| compound | space group | case | method | remark | computed band gap [eV] | expt. |
|---|---|---|---|---|---|---|
| Mg2Cd3HgTe6 | P3m1 | - | HSE06 | - | 1.28 | - |
| WNb | P42/mmc | on the lattice of WMo | HSE06 | - | 0.00 | - |
| Y2Zn6Sn | No. 164 | - | HSE06 | - | 0.00 | - |
| Ni2CoGa | No. 216 | - | WC | - | 0.00 | - |
| Mg3In2Se6 | No. 146 | - | evGW0@r²SCAN | - | 2.60 | - |
| LiZnSO4F | No. 15 | - | BEEF-vdW | - | 4.33 | - |
| Cu5Pb | No. 155 | - | HSE06 | - | 0.00 | - |
| ZrReSn2S8 | C2/m | - | HSEsol+SOC | - | 0.00 | - |
| ε-InSe | - | - | M06-HF | - | 5.88 | band gap 1.31 eV (4 K, near-band-edge photoluminescence peak) |
| Sr2CdIn3 | No. 8 | - | HISS | - | 0.00 | - |
| MgScNO | No. 123 | at p = 3 GPa | HSE06 | - | 2.00 | - |
| La2PtPdP2 | No. 187 | (0001) biaxial strain, ε = +1% | LDA | - | 0.00 | - |
| Sc3Co2Ga | P4/mmm | -3.6% uniaxial strain along [001] | HSE06 | - | 0.00 | - |
| RbNaCdF6 | No. 149 | [11-20]–[0001] shear strain: +3% | PBEsol | - | 0.00 | - |
| ordered Cd0.125Zn0.875S | No. 156 | - | HSE06 | - | 2.84 | - |
| SiC | No. 187 | -1% [0001] uniaxial strain | LDA | doubtful: the k-points may have missed a band edge, or a crossing of bands | 1.42 | unstrained SiC (4H): band gap 3.2 eV (approximate value) |
| GaB2N2P | No. 119 | (110) biaxial strain, ε = -1.5% | r2SCAN | - | 1.07 | - |
| Pb3SiGe4 | No. 160 | lattice parameters set to Sn3SiGe4 values | HLE17 | - | 0.00 | - |
| CaZn2WO6 | No. 146 | - | WC | - | 2.85 | - |
| LiBiS2 | No. 166 | under biaxial strain of +1.5% in the (0001) plane, other dimensions fixed | evGW@r²SCAN | - | 2.21 | - |
| hexagonal diamond Si | No. 194 | +1% [0001] uniaxial strain | HSE12 | - | 1.28 | unstrained Si (4-layer polytype, P63/mmc): band gap 1.2 eV (optical transmission) |
| WO2 | No. 225 | (001) biaxial strain, ε = -1% | MS2 | - | 0.00 | - |
| Li2MgIr3Ni3Ga3 | No. 44 | - | AM05 | - | 0.00 | - |
| ordered MgIn1.5Ga0.5O4 | No. 166 | - | HSE06 | - | 3.63 | - |
| ordered Ta0.5Nb0.5CoSi | No. 115 | - | DD-r²SCANH+SOC | doubtful: the step to a band edge, which was taken from another method's bands, may not hold here | 1.37 | - |
| ordered In1.5Al0.5S3 | No. 8 | - | HSE06+D3(BJ) | - | 1.48 | - |
| RhCuGa2 | No. 119 | - | r2SCAN | - | 0.00 | - |
| Ba2AgAu4As3 | No. 115 | - | HSE06 | - | 0.00 | - |
| Sc2LiCuO4 | R-3m | 2 + 2 superlattice | HSE06 | - | 3.54 | - |
| LiLa2AuO2Se2 | No. 115 | (001) biaxial strain, ε = +2.4% | r²SCAN+D3(BJ)-ATM | - | 1.58 | - |
| SnPbGe4 | No. 44 | [010]–[100] shear strain: +6.75% | HSE06 | - | 0.00 | - |
| Li3PSe4 | No. 215 | - | HSE06 | - | 3.16 | - |